Formula, Symmetry, System, Theory, Remark, Result, observed
hexagonal ZrTaN2, P-6, -, MACE-MPA-0 (machine-learned potential), -, single-crystal elastic constant C44 91.17 GPa, -
rhombohedral Pb4AgSe4S4, R3m, -, PET-OMAD-S (machine-learned potential), -, single-crystal elastic constant C44 7.63 GPa, -
bcc V, -, -, DFT (r2SCAN), -, "single-crystal elastic constant C44 12.61 GPa; polycrystalline Poisson's ratio ν (Hill average) 0.437; longitudinal sound speed in the polycrystalline material 5.958 km s⁻¹; speed of sound (shear waves, polycrystal) 1.999 km s⁻¹; θD^el 285.8 K", "C44 42.6 GPa (bcc, 298 K), Poisson's ratio 0.365 (isotropic mean value), longitudinal speed of sound 6023 m/s (293 K), transverse speed of sound 2774 m/s (293 K), Debye temperature 383 K (A2)"
rhombohedral SnZnO3, R3m, -, MACE-MPA-0+D3(BJ) (machine-learned potential), -, single-crystal elastic constant C44 46.55 GPa; polycrystalline Poisson's ratio ν (Hill average) 0.394, -
wurtzite AlAs, P63mc, -, GFN1-xTB (tight binding), -, "single-crystal elastic constant C44 22.04 GPa; polycrystalline Poisson's ratio ν (Hill average) 0.321; Vickers hardness predicted by an empirical model 4.141 GPa; longitudinal sound speed in the polycrystalline material 5.158 km s⁻¹; speed of sound (shear waves, polycrystal) 2.651 km s⁻¹; θD^el 317.0 K", "AlAs (F-43m): Knoop hardness 5 GPa, longitudinal speed of sound 5.7 km/s (approximate, derived from GaAs/AlAs superlattice line frequencies with elastic model, along growth axis, Raman folded acoustic phonons); AlAs (sphalerite, F-43m): Debye temperature 417 K; AlAs (zincblende, F-43m): Poisson's ratio 0.3"
Pd, -, -, DFT (PBE), -, single-crystal elastic constant C44 65.13 GPa, "C44 71.2 GPa (fcc, 0 K)"
Ge2Zn2SeTe3, P4/mmm, -, PET-OMat-S (machine-learned potential), -, single-crystal elastic constant C44 21.19 GPa, -
rhombohedral Ti2Si3C5, R3m, -, MACE-MPA-0 (machine-learned potential), -, "single-crystal elastic constant C44 53.86 GPa; polycrystalline Poisson's ratio ν (Hill average) 0.312; longitudinal sound speed in the polycrystalline material 9.246 km s⁻¹; speed of sound (shear waves, polycrystal) 4.834 km s⁻¹; θD^el 710.0 K", -
GaAl2P3, P3m1, -, SevenNet-0 (machine-learned potential), -, "single-crystal elastic constant C44 26.31 GPa; polycrystalline Poisson's ratio ν (Hill average) 0.335; Vickers hardness predicted by an empirical model 4.473 GPa; longitudinal sound speed in the polycrystalline material 6.447 km s⁻¹; speed of sound (shear waves, polycrystal) 3.210 km s⁻¹; θD^el 389.6 K", -
kesterite-type SnHgCu2Se4, -, -, SevenNet-l3i5 (machine-learned potential), -, "single-crystal elastic constant C44 22.39 GPa; polycrystalline Poisson's ratio ν (Hill average) 0.363; longitudinal sound speed in the polycrystalline material 3.467 km s⁻¹; speed of sound (shear waves, polycrystal) 1.606 km s⁻¹; θD^el 183.0 K", -
WCoGe, P3112, -, MACE-MPA-0 (machine-learned potential), -, "single-crystal elastic constant C44 42.45 GPa; polycrystalline Poisson's ratio ν (Hill average) 0.448; longitudinal sound speed in the polycrystalline material 4.575 km s⁻¹; speed of sound (shear waves, polycrystal) 1.408 km s⁻¹; θD^el 201.2 K", -
GaAlAsSb, P3m1, -, DFT (PBEsol), doubtful, "single-crystal elastic constant C44 26.23 GPa; polycrystalline Poisson's ratio ν (Hill average) 0.287; Vickers hardness predicted by an empirical model 4.454 GPa; longitudinal sound speed in the polycrystalline material 4.589 km s⁻¹; speed of sound (shear waves, polycrystal) 2.508 km s⁻¹; θD^el 281.2 K", -
Mo, -, -, DFT (PBE), -, "single-crystal elastic constant C44 101.0 GPa; polycrystalline Poisson's ratio ν (Hill average) 0.302; longitudinal sound speed in the polycrystalline material 6.452 km s⁻¹; speed of sound (shear waves, polycrystal) 3.436 km s⁻¹; θD^el 455.5 K", "C44 109 GPa (single crystal, 293 K), Poisson's ratio 0.32, longitudinal speed of sound 6475 m/s (293 K), transverse speed of sound 3.4 km/s (293 K), Debye temperature 379 K (calorimetric)"
L12 Zn3Nb, -, -, WC, -, "single-crystal elastic constant C44 99.45 GPa; polycrystalline Poisson's ratio ν (Hill average) 0.258; longitudinal sound speed in the polycrystalline material 5.483 km s⁻¹; speed of sound (shear waves, polycrystal) 3.134 km s⁻¹; θD^el 424.0 K", -
tetragonal LuSi2NbO8, I-4m2, -, SevenNet-l3i5+D3(BJ) (machine-learned potential), -, "single-crystal elastic constant C44 87.55 GPa; polycrystalline Poisson's ratio ν (Hill average) 0.320; longitudinal sound speed in the polycrystalline material 7.806 km s⁻¹; speed of sound (shear waves, polycrystal) 4.020 km s⁻¹; θD^el 603.7 K", -
trigonal ZnHgS2, P3m1, -, Stillinger-Weber (force field), -, "single-crystal elastic constant C44 22.70 GPa; polycrystalline Poisson's ratio ν (Hill average) 0.352; longitudinal sound speed in the polycrystalline material 4.465 km s⁻¹; speed of sound (shear waves, polycrystal) 2.133 km s⁻¹; θD^el 253.6 K", -
rhombohedral Sn2STe, R-3m, in the unit cell of Pb2STe, PET-OMAD-S (machine-learned potential), -, "single-crystal elastic constant C44 32.96 GPa; polycrystalline Poisson's ratio ν (Hill average) 0.255; longitudinal sound speed in the polycrystalline material 3.416 km s⁻¹; speed of sound (shear waves, polycrystal) 1.958 km s⁻¹; θD^el 209.8 K", -
trigonal AlCuO2, P3m1, -, MACE-MPA-0 (machine-learned potential), -, single-crystal elastic constant C44 24.67 GPa, -
trigonal GeSi4C4Sn, P3m1, -, MACE-MPA-0 (machine-learned potential), doubtful: it relaxed to a cell whose proportions differ from the given one's by over 8%, "single-crystal elastic constant C44 44.93 GPa; polycrystalline Poisson's ratio ν (Hill average) 0.306; Vickers hardness predicted by an empirical model 9.087 GPa; longitudinal sound speed in the polycrystalline material 7.043 km s⁻¹; speed of sound (shear waves, polycrystal) 3.721 km s⁻¹; θD^el 520.9 K", -
tetragonal NiAu2Fe, P4/mmm, -, PET-OMat-S (machine-learned potential), not the ground state, "single-crystal elastic constant C44 75.55 GPa; polycrystalline Poisson's ratio ν (Hill average) 0.390; longitudinal sound speed in the polycrystalline material 3.700 km s⁻¹; speed of sound (shear waves, polycrystal) 1.573 km s⁻¹; θD^el 215.6 K", -
trigonal CuCeSiH, P-3m1, -, DFT (PBE), doubtful, "single-crystal elastic constant C44 76.61 GPa; polycrystalline Poisson's ratio ν (Hill average) 0.208; longitudinal sound speed in the polycrystalline material 5.339 km s⁻¹; speed of sound (shear waves, polycrystal) 3.241 km s⁻¹; θD^el 431.9 K", -
tetragonal Ni2RbAs2, I4/mmm, -, SevenNet-0 (machine-learned potential), doubtful: it relaxed to a cell whose proportions differ from the given one's by over 8%, "single-crystal elastic constant C44 20.58 GPa; polycrystalline Poisson's ratio ν (Hill average) 0.304; longitudinal sound speed in the polycrystalline material 3.530 km s⁻¹; speed of sound (shear waves, polycrystal) 1.874 km s⁻¹; θD^el 226.5 K", -
rhombohedral NiCo3Fe, R3m, -, PET-OMat-S (machine-learned potential), -, "single-crystal elastic constant C44 62.43 GPa; polycrystalline Poisson's ratio ν (Hill average) 0.305; longitudinal sound speed in the polycrystalline material 5.573 km s⁻¹; speed of sound (shear waves, polycrystal) 2.954 km s⁻¹; θD^el 442.0 K", -
trigonal MgSrLi2AsPO8, P3, -, MACE-MPA-0 (machine-learned potential), -, "single-crystal elastic constant C44 48.51 GPa; polycrystalline Poisson's ratio ν (Hill average) 0.275; longitudinal sound speed in the polycrystalline material 6.341 km s⁻¹; speed of sound (shear waves, polycrystal) 3.535 km s⁻¹; θD^el 517.6 K", -